First-principles data

According to DFT (PBE), GeSiV6 [Pm-3] (-0.5% uniaxial strain along [001]) has an average volume per atom of 13.2 A^3/atom.

At the DFT (PBEsol) level, PbZnSTe [R3m] shows a conduction-band effective mass of 0.42 m0.

According to DFT-LDA, MgTe2Zn [P3m1] (+2.4% biaxial strain in the (0001) plane) has a directional harmonic mean hole mass ⟨1/mh*⟩⁻¹ of 0.309 m0, a strain energy per atom of 8.563 meV atom⁻¹ and a mean in-plane stress (negative in compression) of 1.825 GPa.

According to PBE+U, AlF9Mn2 [C2/c] has a computed band gap on the k-point mesh, which may exceed the true gap (0 if below 0.1 eV) of 1.54 eV.

At the DFT (PBEsol) level, β-mercuric sulfide [F-43m] shows a D_calc of 7.583 g/cc, an average nearest-neighbor distance of 2.548 Å, a unit-cell edge length a of 5.885 Å and an average distance from the Hg site to its 4 nearest neighbors of 2.548 Å. In the lab, HgS (F-43m) shows a density of 7.712 g/cm³ (metacinnabar, X-ray) and a = 5.851 Å (β, single crystal).

At the r2SCAN meta-GGA level, Ba3NaO6V [R-3c] shows a total magnetic moment per atom of 0.00 μB/atom.

According to r2SCAN meta-GGA, O8SnZr3 [Immm] has a D_calc of 5.671 g/cc, an average nearest-neighbor distance of 2.081 Å, a unit-cell edge length a of 6.492 Å, a lattice parameter b of 6.831 Å, a c-axis length of 6.871 Å and an average distance from the Zr site to its 6 nearest neighbors of 2.105 Å.

According to LAK, Ge2SiSn [R3m] has a formation enthalpy of 0.12 eV atom⁻¹.

At the MACE-MPA-0 (machine-learned potential) level, magnesium orthogermanate [P-3m1] shows a B0 of 108 GPa. Measurements on Mg2GeO4 (olivine, Pnma) find a bulk modulus of 122.6 GPa (298 K).

At the SevenNet-0 (machine-learned potential) level, Cl6NbTi [Fm-3m] shows an isotropic aggregate VP of 4.839 km/s, a S-wave velocity of the polycrystalline material of 2.756 km/s and a ΘD (elastic) of 297.5 K.

At the PBE+D3+SOC level, GeSiO4 [Cmmm] shows a computed direct band gap of 2.491 eV.

At the PBE+D3(BJ) level, magnesium silicon nitride [P3m1] (at 12 GPa) shows a computed direct band gap of 2.051 eV. Experiment gives MgSiN2 (Pna21) a smallest direct gap of 6.35 eV (film, optical transmittance).

At the DFT-LDA level, Ge4SSeTe2 [Pm] (Pm order with 17% unlike pairs) (remark: doubtful: it includes the strain energy of another functional's geometry) shows an E_rel (reference: Pm ordering, 33% unlike pairs) of 1.477 meV atom⁻¹.

At the rigid-ion Morse (force field) level, O4SiSn [P2_1] (-1.5% biaxial strain in the (010) plane, other dimensions held) (remark: doubtful: it relaxed to a cell whose proportions differ from the given one's by over 8%) shows a strain energy per atom of 1.080 meV atom⁻¹ and a mean in-plane stress (negative in compression) of -0.864 GPa.

According to LDA (VWN), a sheet of SnZrBi2Br2 has a computed band-gap energy of 0.00 eV.

According to DFT (PBE), AlIn2Sb3 [P3m1] (on the lattice of Ga2AlSb3) has an average nearest-neighbor distance of 2.672 Å and an average distance from the In site to its 4 nearest neighbors of 2.726 Å.